How well do first-principles methods describe LaMoBO6 (P21/c)?

Volume. Calculations give 12.86 Å³/atom with r2SCAN meta-GGA. Experiment gives 12.84 Å³/atom (173 K, diffraction).